First-principles data

YPdAl2 (Cmcm) by r²SCAN+SOC -> atomic volume 19.0 Å^3/atom
ScPdIn2 (P4/mmm) by r²SCAN+SOC -> atomic volume 19.9 Å^3/atom
Au3Cu (I4/mmm) by DFT-r2SCAN -> atomic volume 16.2 Å^3/atom; vs experiment: Au3Cu (Pm-3m): volume = 15.76 Å³/atom (diffraction)
Sr2Ni2Ru2Si3Ge (C2) by PET-OMat-S (machine-learned potential) -> atomic volume 17.9 Å^3/atom